RhSbTe [P213]; DFT (PBE); net magnetic moment 0.0 μB/atom
nickel antimonide Ni5Sb [R32]; r2SCAN meta-GGA (remark: the magnetic order is undecided); largest atomic moment 0.47 μB; magnetisation 0.00 T; size of the spin polarisation at Fermi level 0.0 %; lead of parallel spins over the best other order -1.6 meV per magnetic atom
zirconium selenide ZrSe3 [P21/m]; HSE06 hybrid DFT; computed least direct gap 1.37 eV
intermetallic GdCr2 [C2]; r²SCAN+rVV10; computed band gap 0.0 eV
cesium oxide Cs2O [Fm-3m]; r²SCAN+rVV10; volume 30 Å³/atom; vs lab value: Cs2O (R-3m): volume 33.10 Å³/atom (diffraction)
copper vanadium oxide CuV2O6 [I4122]; r2SCAN meta-GGA; lead of parallel spins over the best other order 1 meV per magnetic atom
TbPtGe [Pnma]; DFT (PBE); density 11.92 g/cm³; energy above competing phases 7 meV/atom; states at Fermi level 0.44 per eV per atom
MS2-LiB [P63/mmc]; r2SCAN meta-GGA; net magnetic moment 0.0 μB/atom
PdSi2S5 [Cm]; HSE06 hybrid DFT; computed least direct gap 2.86 eV
Ca3AgOsO6 [R-3c]; r2SCAN meta-GGA; density 6.03 g/cm³; energy above competing phases 90 meV/atom; cohesive energy 5.30 eV/atom
beryllium fluoride BeF2 [P3121]; DFT (PBE); volume 14 Å³/atom; vs lab value: BeF2 (P6222): volume 12.43 Å³/atom (diffraction)
SeBr2 [Pbcn]; r²SCAN+D4; net magnetic moment 0.0 μB/atom
NaNbO3 [R3c]; DD-r²SCANH with spin-orbit coupling; excess of the least direct gap over the band gap by DD-r2SCANH 0.00 eV
intermetallic LaCuBi2 [P4/nmm], compare: mixture; RPBE; volume in RPBE 27.94 Å³ per atom; formation energy in RPBE -0.537 eV per atom
manganese silicide Mn3Si [Pm-3n], no spin; r2SCAN meta-GGA; formation energy 0.1 eV/atom; vs lab value: Mn3Si (Fm-3m): formation enthalpy -136.8 kJ/mol
CeB3C [P4/mbm]; DFT (PBE); net magnetic moment 0.0 μB/atom
potassium sodium thorium fluoride K3Na2Th2F13 [Amm2]; r2SCAN meta-GGA; density 4.73 g/cm³; energy above competing phases 60 meV/atom; cohesive energy 5.13 eV/atom
La2H4Te [P-3m1]; r²SCANh; formation energy -1.0 eV/atom
hafnium nitride Hf3N4 [Cm]; DFT (PBE); computed band gap 2.5 eV; vs lab value: Hf3N4 (I-43d): band gap 2.05 eV (soft X-ray absorption and emission spectroscopy)
theta-CuAl2; DFT (PBE); computed band gap 0.0 eV; vs lab value: band gap 0 eV (Al2Cu type, a metal, no gap)
IO2 [P21/c]; r²SCAN+rVV10; computed band gap 1.8 eV
silver vanadium sulfide AgV2S4 [C2/m]; r2SCAN meta-GGA; formation energy -0.9 eV/atom
intermetallic La9Mg5Al2 [P4/mmm]; r2SCAN meta-GGA; density 4.73 g/cm³; cohesive energy 3.35 eV/atom; states at Fermi level 0.74 per eV per atom
Bi3O4Cl [C2/c]; HSE06 hybrid DFT; computed least direct gap 3.55 eV